In₃Ga₂P₃As₂ [#44], (001) biaxial strain, ε = -1%; r²SCAN (remark: without LO-TO splitting); ω_max(Γ) 351 cm-1
NaLuBi2O6 [R3]; AK13 (remark: doubtful); mean clamped-ion dielectric constant 5.673; n_avg (long-wavelength limit, mean over directions) 2.382
ordered In₀.₂₅Ga₀.₇₅Sb [#160]; PBEsol; elastic constant C44 24.02 GPa; Voigt-Reuss-Hill Poisson ratio ν_VRH 0.273; calculated Vickers hardness (empirical relation) 3.908 GPa; v_L (polycrystal) 3.848 km/s; transverse sound velocity v_t of the polycrystalline aggregate 2.150 km/s; elastic Debye temperature θ_D 229.2 K
CSbO₃ [#166]; r2SCAN+D3(BJ)-ATM; average volume per atom 13 Å^3/atom
AlSnS₂ [#166]; r²SCAN; basal-plane resistivity scaling figure of merit (ρ_0λ) 19.86 10⁻¹⁶ Ω m²; c-axis resistivity–mean free path product 53.90 10⁻¹⁶ Ω m²
TiAl2Si [Cmcm]; HSE06; average volume per atom 15 Å^3/atom
InGaBi₂S₂ [#8]; HSE06+D3(BJ); calculated electronic band gap 0.8 eV
calcium titanate-type magnesium aluminate, uniaxially strained by -0.5% along [001]; TM; average volume per atom 9 Å^3/atom [lab value: unstrained MgAl2O4 (Fd-3m): volume = 9.42 Å³/atom (diffraction)]
aluminum diboride [#191], uniaxially strained by -1.2% along [112̄0]; HSE06; calculated electronic band gap 0.0 eV
greenockite (cadmium sulfide), uniaxially strained by -2.25% along [11̄00]; LDA; average volume per atom 24 Å^3/atom [lab value: unstrained CdS (P63mc): volume = 25.12 Å³/atom (diffraction)]
NaBaAgGeSe4 [I-4]; HISS; average volume per atom 28 Å^3/atom
Nb₃Rh₂Pt [#123]; HSE06; softest optical mode frequency at q = 0 (negative if unstable) 80.13 cm-1
potassium oxide [#62]; PET-MAD-S 1.6 (machine-learned potential); average volume per atom 20 Å^3/atom [lab value: K2O (Fm-3m): volume = 22.22 Å³/atom (diffraction)]
Cs2RbAsF6 [Fm-3m]; HSE06; softest optical mode frequency at q = 0 (negative if unstable) -76.75 cm-1
Na₂BaSiSe₄ [#121]; PBEsol; static k value 11
Ta₃W₄Ti [#25]; r²SCAN; ρ(300 K) 91 uOhm cm